First-principles data

* CoAl (C2/m), -2% biaxial strain in the (010) plane: PET-OMat-S (machine-learned potential) energy difference ΔE with respect to the unstrained lattice 8.375 meV/atom, mean in-plane normal stress in the tension-positive convention -5.843 GPa
* TaMoS2Se2 (P3m1), +2.25% shear strain between [1-100] and [11-20]: PBE+D3(BJ) average nearest-neighbor distance 2.468 angstrom, minimum distance from Se to its nearest neighbors 2.531 angstrom, longest Se–X distance (X = first-shell neighbor) 2.589 angstrom
* tin(II) sulfide (Pnma): DFT-PBEsol lattice parameter a 11.12 angstrom, lattice constant b 3.986 angstrom, cell length c 4.227 angstrom, theoretical density 5.347 g/cm3, average nearest-neighbor distance 2.629 angstrom, minimum distance from Sn to its nearest neighbors 2.629 angstrom [experiment: a = 11.32, b = 4.05, c = 4.242 Å (diffraction, on the paper's own axes), density = 5.08 g/cm³ (orthorhombic)]
* WMo2 (P-3m1), (0001) in-plane biaxial strain of +1%: SCAN mean atomic volume 15.7 Å³ per atom